Computed values

r²SCAN predicts that a slab cut parallel to the (10-10) plane of PbSnS2 (approximately 8 Å thick, {211} in cubic notation, with zinc replacing the outermost lead) has an electron affinity (EA) of 4.1 eV.
PBEsol+DMFT predicts that tetragonal AgCu2GaS4 (space group I-42m) has a largest local d moment surviving at long times in the paramagnet of 0.028 μ_B and a largest instantaneous d-shell moment m_inst of 0.454 μ_B.
HSEsol+SOC gives a (010)-oriented orthorhombic Ag2SiTe3 surface (space group Imm2) (t_film = 6.5 Å) an ionization potential (IP) of 5.0 eV.
HSE gives a (101)-oriented tetragonal LaY2Sc2 surface (space group P4/mbm) (t_film = 11.5 Å) a work function φ of 3.0 eV.
GGA-PBEsol gives a (11-20)-oriented rhombohedral YAgAl4Ge2 surface (space group R-3m) (t_film = 10.5 Å) a surface formation energy of 1.1 J m⁻².
GLLB-SC gives trigonal Zr3S5Te (space group P31m) a hole conductivity effective mass (directional harmonic mean) of 0.480 m₀.
In experiments on Cu2SiS3 (Cc), the band gap is 2.56 eV (powder). TPSSh gives monoclinic Cu2SiS3 a theoretical max. energy gap near EF of 2.183 eV and a theoretical energy of the lowest unoccupied state relative to the highest occupied state of 2.183 eV.
DFT-LDA predicts that Ge substituting for Al in Cu2ZnAlSe4 (space group I-42m) (1 in 4) has an electronic density of states near the Fermi level (within about 0.4 eV) of 0.437 states/eV per atom.
GGA-PBEsol predicts that a (010)-oriented monoclinic CaPtSi surface (space group P2_1/c) (t_film = 5.7 Å) has a work function φ of 3.6 eV.
DD-RSH-CAM gives the neutral Cu vacancy (V_Cu) in orthorhombic Na2CuAs (space group Cmcm) (cell size N_atoms = 32) (remark: doubtful: a missing or small moment may come from starting with too little spin, or none) a theoretical max. energy gap near EF of 0.965 eV, a total spin magnetic moment of the cell of 0.000 μ_B and a largest local spin magnetic moment μ_spin of 0.000 μ_B.
HSE gives monoclinic La7YO12 (space group Pm) a formation energy referenced to the Pnma phases of Y2O3 and La2O3 of 23.36 meV per atom.
GGA-PBEsol gives a (11-20)-oriented rhombohedral Y2NiZnO6 surface (space group R-3) (t_film = 5.4 Å) a theoretical band-gap energy of 0.3 eV.
GGA-PBEsol gives a neutral Ni vacancy (next to 2 Ge and 10 Ni) in Ni8Ge (space group I4/mmm) (27-atom cell, Ge-rich) a ΔEf of 1.2 eV.
r2SCAN+rVV10 predicts that a neutral Li interstitial defect (Li_i) in monoclinic TeSO4 (space group Cc) (cell size N_atoms = 24) (remark: doubtful: the result may have an error that comes from the set-up or the analysis) has a largest local spin magnetic moment μ_spin of 0.220 μ_B.
GGA-PBEsol predicts that a (10-11)-oriented rhombohedral Sr4In2Ga surface (space group R-3m) (t_film = 4.8 Å) has a work function φ of 2.5 eV.
HSE predicts that orthorhombic BaSr3Si6 (space group Amm2) has an electronic density of states near the Fermi level (within about 0.4 eV) of 0.366 states/eV per atom.
r2SCAN+D3(BJ) gives Sb substituting for S (site 3 of 3) in HfS3 (space group P21/m) (1 in 24) an a-axis length of 5.168 angstrom, a b of 3.592 angstrom, a c lattice constant of 9.047 angstrom, an average distance from the impurity site to the 4 nearest atoms of 2.870 angstrom and a volume change per atom of 2.185 %.
r2SCAN+rVV10 predicts that a (100)-oriented monoclinic Fe3Pt4Ni2 surface (space group C2/m) (t_film = 15.7 Å) has a magnetic moment of 1.4 Bohr magnetons per atom.
MS-B86bl predicts that the neutral In vacancy (V_In) in tetragonal Zr3Au2In (space group P4/mmm) (24-atom supercell, elemental reference states) (remark: doubtful: it includes the strain energy of another functional's geometry) has a ΔEf of 2.9 eV.
GGA-PBEsol predicts that rhombohedral Ti2Ni3Cu3 (space group R32) has an electronic density of states near the Fermi level (within about 0.4 eV) of 0.463 states/eV per atom.
r2SCAN+SOC gives a (11-20)-oriented hexagonal YCuSi surface (space group P-6m2) (t_film = 4.1 Å) a work function φ of 3.6 eV.
r²SCAN gives neutral antisite vanadium on the Al sublattice in rhombohedral VMoMnFeAl (space group R3m) (cell size N_atoms = 35) an electronic density of states near the Fermi level (within about 0.4 eV) of 0.610 states/eV per atom.
vdW-DF2 gives a (11-20)-oriented trigonal HfZrO surface (space group P3m1) (t_film = 6.5 Å) (remark: doubtful: it includes the strain energy of another functional's geometry) a surface formation energy of 1.7 J m⁻².
r2SCAN+rVV10 gives CoSnF6 (space group R-3) a largest local spin magnetic moment μ_spin of 2.708 μ_B.
HSE gives the (100) surface of Cu2CdSiS4 (space group I-42m) (5.4 Å film) a surface formation energy of 0.7 J m⁻².
r²SCAN predicts that the neutral B vacancy (V_B) in hexagonal Mg2ZnBN3 (space group P6_3/mmc) (cell size N_atoms = 42) has an average outward relaxation of the first-neighbor shell around the defect of -0.619 angstrom and a largest displacement magnitude among host-lattice atoms of 0.619 angstrom.
EAM (force field) gives WMoPd4 (space group P4/mmm) an elastic tensor component C44 of 50.59 GPa, a ν_VRH of 0.403, an isotropic aggregate VP of 3.880 km s⁻¹, a polycrystalline shear wave velocity of 1.563 km s⁻¹ and a Debye temperature derived from elastic moduli of 209.4 K.
GGA-PBEsol predicts that orthorhombic CsRbCaH4 (space group Cmcm) has a formation energy per atom of -0.4 eV atom⁻¹.
GGA-PBEsol predicts that a neutral C interstitial in Zr4InSiC2 (space group P-6m2) (32-atom cell, from the pure elements) has a ΔEf of 0.5 eV.
r²SCAN gives the neutral Pd vacancy (V_Pd) in hexagonal La2PdSi3 (space group P6/mmm) (cell size N_atoms = 24) an average outward relaxation of the first-neighbor shell around the defect of -0.004 angstrom and a largest displacement magnitude among host-lattice atoms of 0.029 angstrom.
GGA-PBEsol predicts that tetragonal Ca2AgIn5 (space group I4/mmm) has an electronic density of states near the Fermi level (within about 0.4 eV) of 0.470 states/eV per atom.
DFT-LDA predicts that a (110)-oriented monoclinic Pt2Pd2Sn surface (space group C2/m) (t_film = 10.2 Å) has an electronic density of states near the Fermi level (within about 0.2 eV) of 0.840 states/eV per atom.